* monoclinic TaMo7 in C2/m: DFT-LDA volumetric mass density 11.52 g cm⁻³, ⟨dNN⟩ 2.700 angstrom, lattice parameter along the a axis 5.435 angstrom, b 8.859 angstrom, c 5.416 angstrom, conventional unit cell angle β 109.5 degrees
* La3ScO6 in R3: DFT (PBEsol) volumetric mass density 5.397 g cm⁻³, ⟨dNN⟩ 2.219 angstrom, lattice parameter along the a axis 5.946 angstrom, c 16.81 angstrom, mean La-site bond distance (CN = 6) 2.425 angstrom
* monoclinic Sc2Mn9Co3P7 in Pm: DFT (PBE) total magnetic moment per atom 0.21 μB per atom
* FeGe2 in Fmmm: DFT (PBE) volume per atom 14.4 Å^3/atom
* hexagonal AgGaS2 in P-6m2: DFT-LDA near-Fermi-level density of states (DOS, window half-width ≈ 0.2 eV) 0.375 states/eV per atom
* monoclinic Hf4Ti2C3N3 in Pm, +6.75% shear deformation between [001] and [010]: TPSS near-Fermi-level density of states (DOS, window half-width ≈ 0.4 eV) 0.266 states/eV per atom
* orthorhombic TaV3O8 in Cmmm, (100)-plane biaxial strain: +0.8%: DFT (PBE) maximum site-projected spin moment 1.335 μ_B
* cubic Ga3O4 in Fd-3m, under uniaxial strain of +0.8% in the [001] direction: GFN1-xTB (tight binding) E_strain 0.263 meV per atom, uniaxial stress (+ tensile, − compressive) 0.925 GPa
* rhombohedral TiGe2N4 in R3m: PET-MAD-S 1.6 (machine-learned potential) volume per atom 10.3 Å^3/atom
* hexagonal InMnO3 in P6_3/mmc, ↑↓↑↓ spin stacking of (0001) planes: r2SCAN meta-GGA near-Fermi-level density of states (DOS, window half-width ≈ 0.2 eV) 0.108 states/eV per atom, maximum site-projected spin moment 3.262 μ_B [observed: InMnO3 (P63cm): ordered moment 3.25 μB (for Mn, at 1.5 K, by neutron diffraction, on a powder)]
* tetragonal La2TiFeO6 in P4/mmm, under 5 GPa pressure: DFT (PBE) DOS(EF) 0.443 states/eV per atom, spin polarisation in the vicinity of the Fermi level -66.75 %
* TaNbN2 in P-6m2, +1.2% biaxial strain in the (10-10) plane: PET-OMat-S (machine-learned potential) E_strain 5.884 meV per atom, average in-plane stress (tensile positive) 7.142 GPa
* SnZnO2 in Cm: rev-vdW-DF2 heat of formation -1.37 eV per atom
* cubic perovskite YAlO3 in Pm-3m, under 7.5 GPa pressure: r2SCAN meta-GGA orientationally averaged effective hole mass (harmonic average) 0.745 m_e
* monoclinic TaSbO5 in P2/m: r2SCAN meta-GGA volumetric mass density 7.431 g cm⁻³, ⟨dNN⟩ 1.940 angstrom, lattice parameter along the a axis 6.250 angstrom, b 3.772 angstrom, c 7.265 angstrom, conventional unit cell angle β 93.06 degrees
* TaWRu2 in Pmmm, at 10 GPa: DFT (PBEsol) lattice parameter along the a axis 2.854 angstrom, b 3.600 angstrom, c 5.674 angstrom, volumetric mass density 16.15 g cm⁻³, ⟨dNN⟩ 2.693 angstrom, minimum distance from Ta to its nearest neighbors 2.713 angstrom
* tetragonal ordered HgSe0.5Te0.5 in P-4m2, under uniaxial strain of -3% in the [001] direction: AM05 E_strain 1.827 meV per atom, uniaxial stress (+ tensile, − compressive) -0.602 GPa
* rhombohedral ordered Mg0.5Zn0.5Se in R3m: MACE-MPA-0 (machine-learned potential) G_VRH 20.78 GPa, polycrystalline Young's modulus (Hill) 54.88 GPa, elastic modulus C11 84.88 GPa, elastic modulus C12 37.37 GPa, elastic modulus C13 30.26 GPa, elastic modulus C33 92.24 GPa
* tetragonal Co4Fe2InGe in P4/nmm: DFT (PBE) volumetric mass density 8.817 g cm⁻³, ⟨dNN⟩ 2.505 angstrom, lattice parameter along the a axis 4.119 angstrom, c 11.87 angstrom, mean In-site bond distance (CN = 8) 2.601 angstrom
* hexagonal HfCo3P2 in P6/mmm: MACE-MPA-0 (machine-learned potential) elastic modulus C44 89.08 GPa, Poisson's ratio νH in the Hill approximation 0.304, longitudinal wave speed cL in a polycrystal 6.140 km s⁻¹, transverse acoustic velocity vT in polycrystalline form 3.258 km s⁻¹, θD from the mean sound velocity 475.7 K
* monoclinic ordered Sc0.875In0.125N in P2/m, under uniaxial strain of -1.2% in the [001] direction: DFT (PBE) (remark: doubtful) me* 0.26 m_e
* monoclinic ZnNi4O7 in C2/c: r2SCAN meta-GGA total magnetic moment per atom 0.00 μB per atom
* monoclinic Mg3Zn2CdO6 in Pm: vdW-DF-C09 calculated band-gap energy 1.24 eV
* orthorhombic GeSi5 in Imm2: PET-OMat-S (machine-learned potential) heat of formation 0.01 eV per atom
* tetragonal PbTiO3 in P4mm: DFT (PBEsol) volume per atom 12.6 Å^3/atom [observed: volume 12.63 Å³/atom (diffraction)]
* MgCdZn4O6 in P3m1, +1.5% uniaxial strain along [1-100]: MACE-MPA-0 (machine-learned potential) volume per atom 13.1 Å^3/atom
* pyrochroite H2MnO2 in P-3m1: rev-vdW-DF2 (remark: not the ground state) volumetric mass density 3.343 g cm⁻³, ⟨dNN⟩ 1.223 angstrom, lattice parameter along the a axis 3.324 angstrom, c 4.618 angstrom, mean Mn-site bond distance (CN = 6) 2.198 angstrom [observed: density 3.258 g/cm³, a = 3.35 Å (CdI2 type)]
* zinc-blende GaSb in F-43m, -2% biaxial strain in the (001) plane: DFT (PBE) volume per atom 29.3 Å^3/atom
* tetragonal ordered Ga0.5Al0.5N in I4_1/amd: PET-OMat-S (machine-learned potential) heat of formation -0.64 eV per atom
* Hg3SeTe2 in P-3m1: DFT (PBEsol) volume per atom 25.7 Å^3/atom
* trigonal B3SbN2As2 in P3m1: DFT (PBEsol) volumetric mass density 5.439 g cm⁻³, ⟨dNN⟩ 1.766 angstrom, lattice parameter along the a axis 3.051 angstrom, c 12.57 angstrom, mean Sb-site bond distance (CN = 3) 2.224 angstrom
* low quartz (SiO2): MS2 volume per atom 12.8 Å^3/atom [observed: volume 12.55 Å³/atom (diffraction)]